Compound  Space group  Method  Remark  Result  measured
KHS  P21/m  HSE06  -  calculated smallest direct gap 4.52 eV  -
LiAuS₂  P4₂/mmc  HSE06  -  calculated smallest direct gap 1.95 eV; calculated band gap with SOC 1.13 eV  -
CsSn₂Br₅  I4/mcm  HSE06  -  calculated smallest direct gap 3.30 eV  optical gap = 3.3 eV (powder, diffuse reflectance)
Cs₂SiOTe₂  P2₁/m  HSE06  -  calculated smallest direct gap 3.03 eV  -
KNaCa₂(CO₃)₂F₂  P3̄m1  r2SCAN  -  calculated smallest direct gap 5.08 eV  -
Be₂B₃P₇O₂₄  P2  r2SCAN+rVV10  -  calculated smallest direct gap 3.72 eV  -
Cs₂ThCl₆  P3̄m1  r2SCAN+rVV10  -  calculated smallest direct gap 5.23 eV  -
Dy₃AgGeS₇  P6₃  HSE06  4f levels left out  calculated smallest direct gap 2.92 eV  -
CdB₂₁N₂₁  P3  HSE06  -  calculated smallest direct gap 4.16 eV  -
CsBa2Nb3O10  P4/mmm  HSE06  -  calculated smallest direct gap 3.20 eV  -
BaTi₂SnO₆  R3m  HSE06  -  calculated smallest direct gap 2.83 eV  -
NaAlS2  R-3m  HSE06  -  calculated smallest direct gap 4.11 eV  -
Sm₃SbO₇  Amm2  HSE06  4f levels left out  calculated smallest direct gap 4.99 eV  -
CaCo₂PdO₆  C2/m  r2SCAN  -  calculated smallest direct gap 1.49 eV  -
Ca₄SbAsO  I4mm  HSE06  -  calculated smallest direct gap 2.05 eV  -
NaBO₂  P6₃/m  HSE06  -  calculated smallest direct gap 5.68 eV  -
TlBiO2  P2  HSE06  -  calculated smallest direct gap 2.40 eV; crystal density 8.69 g/cm³; energy relative to competing phases 36 meV atom⁻¹  -
Ba₂O(CN₂)  R3̄m  HSE06+D3  -  calculated smallest direct gap 4.10 eV; crystal density 4.64 g/cm³; energy relative to competing phases 40 meV atom⁻¹  -
In2SeS  C2  HSE06  -  calculated smallest direct gap 1.74 eV  -
K2NbVO6  R3m  HSE06  -  calculated smallest direct gap 3.51 eV  -
Li₃CaNbO₅  P1  HSE06  -  calculated smallest direct gap 5.24 eV; crystal density 3.50 g/cm³  -
tetragonal BiOI  -  HSE06  -  calculated smallest direct gap 2.64 eV  smallest direct gap = 1.94 eV (298 K, optical absorption)
Li₂Si₆O₁₃  Cc  r2SCAN+rVV10  -  calculated smallest direct gap 6.01 eV  -
SnPO3F  P21/c  HSE06  -  calculated smallest direct gap 4.45 eV  -